Crystal & Symmetry & measured & Theory & Result \\
\hline
h-scandium mononitride & P63/mmc & ScN (Fm-3m): volume = 10.94 Å³/atom (diffraction) & GGA-PBEsol & cell volume per atom 13.1 Å³ per atom \\
LiCrO2 (lithium chromium oxide) & C2/m & LiCrO2 (R-3m): volume = 8.76 Å³/atom (diffraction) & GGA-PBEsol & cell volume per atom 8.5 Å³ per atom \\
Nb2MnB2 & P4/mbm & - & GGA-PBE & total magnetic moment per atom 0.08 Bohr magnetons per atom \\
α-molybdenum disilicide & I4/mmm & volume = 13.42 Å³/atom (diffraction) & GGA-PBEsol & cell volume per atom 13.3 Å³ per atom \\